Simulation summary

DFT (PBEsol) run on CdSiAs2 (P-4m2) finished: bulk modulus B = 65 GPa
SOGGA11-X run on Ge3SSeTe (Cm) finished: computed VBM–CBM gap = 1.88 eV
HSE03 run on TaNbInC (P-6m2) finished: computed VBM–CBM gap = 0.00 eV
rVV10 run on Hf2ZrTi3Nb3Ga3 (Cmm2) (remark: doubtful: it includes the strain energy of another functional's geometry) finished: formation energy from the elements = -0.22 eV per atom
r2SCAN meta-GGA run on BaSrRh2Co2As4 (C222) finished: average DOS within approximately ±0.4 eV of the Fermi level = 0.720 states/eV per atom, frequency of the highest optical mode at Γ in the computed cell = 273.3 cm-1, E_mix (ref. SrRhCoAs2 and BaRhCoAs2, both I-4m2) = 6.417 meV/atom
SOGGA run on MgAuIn (F-43m) finished: average DOS within approximately ±0.2 eV of the Fermi level = 0.384 states/eV per atom, mean magnitude of the group velocity on the Fermi surface = 10.96 10⁵ m/s, Hill shear modulus = 22.16 GPa, Young's modulus E in the Hill approximation = 60.57 GPa, elastic modulus C11 = 104.1 GPa, elastic modulus C12 = 61.60 GPa
rVV10 run on Sb4Se4BrCl3 (P3m1), -2.4% uniaxial strain parallel to [1-100] finished: lowest zone-center optical phonon frequency (negative if imaginary) = 52.39 cm-1
PET-OMAD-S (machine-learned potential) run on LaRu2Zn2C (P4/mmm) finished: elastic modulus C44 = 54.89 GPa, Hill-averaged Poisson ratio = 0.287, longitudinal sound velocity v_l (polycrystalline) = 5.405 km/s, isotropic aggregate V_S = 2.953 km/s, Debye temperature (elastic) = 394.1 K
optB86b-vdW run on CsMgAuSe2 (P2/c) finished: formation energy from the elements = -1.01 eV per atom
r2SCAN meta-GGA run on Al3BN2P2 (P-4m2) (remark: without LO-TO splitting) finished: top zone-centre optical mode = 730 cm-1
r2SCAN meta-GGA run on BaCaHgF6 (Imm2) finished: density = 5.780 g cm⁻³, mean nearest-neighbour distance = 2.407 Å, lattice parameter a = 4.076 Å, b = 5.791 Å, lattice parameter c = 11.98 Å, average distance from the Ba site to its 8 nearest neighbors = 2.612 Å
DFT-LDA run on CsMg4As3 (P4/mmm) finished: volume = 25.5 Å3/atom
GFN1-xTB (tight binding) run on GeSi5C2 (Amm2), on the lattice of SnSi5C2 (remark: doubtful: it relaxed to a cell whose proportions differ from the given one's by over 8%) finished: average DOS within approximately ±0.2 eV of the Fermi level = 0.353 states/eV per atom
MS1 run on KCuCl2 (I-42d), under biaxial strain of +1.5% in the (001) plane, other dimensions fixed finished: E_strain = 1.299 meV/atom, avg. in-plane stress (+ = tension) = 1.049 GPa
OFR2 run on alpha-B (R-3m), (0001)-plane biaxial strain: +2.4% finished: E_strain = 12.98 meV/atom, avg. in-plane stress (+ = tension) = 11.62 GPa
DFT (PBEsol) run on Ta4GaZnC2 (P-6m2) finished: elastic modulus C33 = 303.8 GPa, elastic modulus C44 = 132.2 GPa, Hill-averaged Poisson ratio = 0.254, longitudinal sound velocity v_l (polycrystalline) = 5.239 km/s, isotropic aggregate V_S = 3.008 km/s, Debye temperature (elastic) = 412.5 K
r2SCAN meta-GGA run on ScPtSn (P63mc) finished: 300 K lattice-scattering resistivity in the basal plane = 37.77 μΩ cm, phonon-limited resistivity along the c axis at 300 K = 35.34 μΩ cm, λ_ep = 0.583, mean free path l_e of conduction electrons at 300 K = 4.654 nm
r²SCAN+rVV10 run on CdCrSn (P4/nmm) finished: volume = 21.1 Å3/atom
SOGGA run on Pt4AuCuSn2 (Amm2) finished: average DOS within approximately ±0.2 eV of the Fermi level = 0.364 states/eV per atom
vdW-DF-cx run on w-BN (P63mc) (remark: doubtful: it includes the strain energy of another functional's geometry) finished: formation energy from the elements = -1.36 eV per atom [measured: formation enthalpy -263.2 kJ/mol (powder, 298.15 K, fluorine bomb calorimetry)]
r2SCAN meta-GGA run on Bi4O7 (P-1), (100)-plane biaxial strain: -3% finished: static dielectric constant = 32.7
sX-LDA run on HfSnO4 (Cmmm), at 5 GPa finished: volume = 11.4 Å3/atom
DFT (PBEsol) run on TaTi2Ru (P4/mmm) finished: computed VBM–CBM gap = 0.00 eV
DFT-LDA run on Mo2NiSi2 (P4/mbm) finished: formation energy from the elements = -0.37 eV per atom
r2SCAN meta-GGA run on La2InGa (P4/mmm) finished: formation energy from the elements = -0.63 eV per atom
PET-MAD-S 1.6 (machine-learned potential) run on Mg2Cd2Hg2Te3S3 (C2) finished: isotropic aggregate V_S = 1.684 km/s, Debye temperature (elastic) = 182.7 K
DFT-LDA run on Co5Al (Amm2) finished: magnetization M = 1.08 μB/atom
HSE06 hybrid DFT run on SrLa2S2F4 (I4/mmm) finished: computed E_g^dir = 2.716 eV
DFT (PBEsol) run on Ca2N2H (C2/c), with the lattice vectors of Ba2N2H finished: average DOS within approximately ±0.2 eV of the Fermi level = 0.607 states/eV per atom
r2SCAN meta-GGA run on Sr2BaPbS4 (P2/m) finished: formation energy from the elements = -2.01 eV per atom
HSE06 hybrid DFT run on Ag5Sn (P2/m) finished: volume = 18.6 Å3/atom
rVV10 run on HgCP2 (P21/c) finished: bulk modulus B = 16 GPa